First-principles data

With MACE-MPA-0+D3(BJ) (machine-learned potential), we obtain for Mg₂SnSiN₄ in C2, monoclinic (under 4 GPa pressure) an average volume per atom of 11.9 Å³ per atom.
With PBEsol, we obtain for K₂S₃ (dipotassium trisulfide) in Cmc2₁, orthorhombic an average volume per atom of 26.1 Å³ per atom. Experimentally, it has a volume of 27.08 Å³/atom (diffraction).
Calculations on MgO (magnesia) in P4/mmm, tetragonal with rev-vdW-DF2 yield an average volume per atom of 16.1 Å³ per atom. Measurements on MgO (Fm-3m) find a volume of 9.33 Å³/atom (diffraction).
Calculations on GeSi2 in Imm2 with LDA yield an average volume per atom of 20.2 Å³ per atom.
Calculations on TiTaCo3Al3 in P-4m2 with PBEsol yield an average volume per atom of 13.2 Å³ per atom.
With PBEsol, we obtain for ZnCd in Fd-3m an average volume per atom of 18.2 Å³ per atom.
With PBE, we obtain for Sb₂AsPO₁₀ in C2, monoclinic (ε_[001] = -1.5%, uniaxial) an average volume per atom of 13.3 Å³ per atom.
Calculations on HfPd₆Ge₃Si₃ in P6̄m2, hexagonal with PBEsol yield an average volume per atom of 15.4 Å³ per atom.
With PBEsol, we obtain for Ti₃CoSi₈ (titanium cobalt silicide) in Pm3̄m, cubic an average volume per atom of 16.1 Å³ per atom.
With SCAN, we obtain for cubic hafnium dioxide an average volume per atom of 10.7 Å³ per atom. Experimentally, it has a volume of 11.15 Å³/atom (diffraction).
With SevenNet-l3i5 (machine-learned potential), we obtain for Co₃PdGeSi₃ in R3, rhombohedral an average volume per atom of 12.1 Å³ per atom.
Calculations on HfNiGe₂ (hafnium nickel germanide) in Pmmn, orthorhombic with PBE yield an average volume per atom of 15.9 Å³ per atom.
With rev-vdW-DF2, we obtain for PbGeO2 in Cm an average volume per atom of 17.6 Å³ per atom.
With PBE, we obtain for PdNi₃Ge₂Si₂ in Pm, monoclinic (+1% equibiaxial strain in (001)) an average volume per atom of 13.8 Å³ per atom.
Calculations on PtPd3Ge2Si2 in Pm (at 6 GPa) with r2SCAN yield an average volume per atom of 15.0 Å³ per atom.
Calculations on ordered Hg₀.₅Zn₀.₅Te in R3m, rhombohedral (+1% equibiaxial strain in (112̄0)) with Stillinger-Weber (force field) yield an average volume per atom of 31.2 Å³ per atom.